DFT results

Boltzmann equation in PBEsol gives Gd3SbO3 [C2/m] (temperature: 300) (remark: without scattering by spins) a directionally averaged lattice thermal conductivity κ_l at room temperature from the phonon BTE with PBEsol force constants of 3.05 W/(m·K), a lowest directional κ_L at room temperature from the PBEsol phonon Boltzmann transport equation of 2.39 W/(m·K) and a lattice thermal conductivity anisotropy κ_max/κ_min at room temperature (PBEsol, BTE) of 1.77. Boltzmann equation in PBEsol gives monoclinic Be2ZnTe3 [Cc] (temperature: 300) a directionally averaged lattice thermal conductivity κ_l at room temperature from the phonon BTE with PBEsol force constants of 18.41 W/(m·K), a lowest directional κ_L at room temperature from the PBEsol phonon Boltzmann transport equation of 16.88 W/(m·K), a lattice thermal conductivity anisotropy κ_max/κ_min at room temperature (PBEsol, BTE) of 1.17, an average fractional linewidth Γ/ω at room temperature from the phonon BTE with PBEsol force constants of 0.52 % and a fraction of lattice thermal conductivity due to wave-like tunneling at room temperature from the Boltzmann transport equation with PBEsol of 0.50 %. Boltzmann equation in PBEsol gives monoclinic Zn2MgTe3 [Cc] (temperature: 300) a directionally averaged lattice thermal conductivity κ_l at room temperature from the phonon BTE with PBEsol force constants of 9.98 W/(m·K), a lowest directional κ_L at room temperature from the PBEsol phonon Boltzmann transport equation of 9.22 W/(m·K), a lattice thermal conductivity anisotropy κ_max/κ_min at room temperature (PBEsol, BTE) of 1.17, an average fractional linewidth Γ/ω at room temperature from the phonon BTE with PBEsol force constants of 1.20 % and a fraction of lattice thermal conductivity due to wave-like tunneling at room temperature from the Boltzmann transport equation with PBEsol of 1.00 %. Boltzmann equation in PBEsol gives tetragonal In2TeSe2 [I41md] (temperature: 300) a directionally averaged lattice thermal conductivity κ_l at room temperature from the phonon BTE with PBEsol force constants of 0.57 W/(m·K), a lowest directional κ_L at room temperature from the PBEsol phonon Boltzmann transport equation of 0.52 W/(m·K), a lattice thermal conductivity anisotropy κ_max/κ_min at room temperature (PBEsol, BTE) of 1.15, an average fractional linewidth Γ/ω at room temperature from the phonon BTE with PBEsol force constants of 4.31 % and a fraction of lattice thermal conductivity due to wave-like tunneling at room temperature from the Boltzmann transport equation with PBEsol of 14.06 %. Boltzmann equation in PBEsol gives chalcopyrite CuGaTe2 [I-42d] (temperature: 300) a directionally averaged lattice thermal conductivity κ_l at room temperature from the phonon BTE with PBEsol force constants of 12.90 W/(m·K), a lowest directional κ_L at room temperature from the PBEsol phonon Boltzmann transport equation of 12.89 W/(m·K), a lattice thermal conductivity anisotropy κ_max/κ_min at room temperature (PBEsol, BTE) of 1.00, an average fractional linewidth Γ/ω at room temperature from the phonon BTE with PBEsol force constants of 1.02 % and a fraction of lattice thermal conductivity due to wave-like tunneling at room temperature from the Boltzmann transport equation with PBEsol of 1.41 %. When it is measured, the thermal conductivity is 5.5 W/(m K) (polycrystal, 97% dense, 300 K, absolute steady-state method). Boltzmann equation in PBEsol gives defect chalcopyrite cadmium gallium telluride (temperature: 300) a directionally averaged lattice thermal conductivity κ_l at room temperature from the phonon BTE with PBEsol force constants of 2.76 W/(m·K), a lowest directional κ_L at room temperature from the PBEsol phonon Boltzmann transport equation of 2.61 W/(m·K), a lattice thermal conductivity anisotropy κ_max/κ_min at room temperature (PBEsol, BTE) of 1.17, an average fractional linewidth Γ/ω at room temperature from the phonon BTE with PBEsol force constants of 1.17 % and a fraction of lattice thermal conductivity due to wave-like tunneling at room temperature from the Boltzmann transport equation with PBEsol of 1.55 %. Boltzmann equation in PBEsol predicts that monoclinic ScNaGe2O6 [C2/c] (temperature: 300) has a directionally averaged lattice thermal conductivity κ_l at room temperature from the phonon BTE with PBEsol force constants of 2.41 W/(m·K), a lowest directional κ_L at room temperature from the PBEsol phonon Boltzmann transport equation of 1.86 W/(m·K), a lattice thermal conductivity anisotropy κ_max/κ_min at room temperature (PBEsol, BTE) of 1.69, an average fractional linewidth Γ/ω at room temperature from the phonon BTE with PBEsol force constants of 4.35 % and a fraction of lattice thermal conductivity due to wave-like tunneling at room temperature from the Boltzmann transport equation with PBEsol of 25.67 %.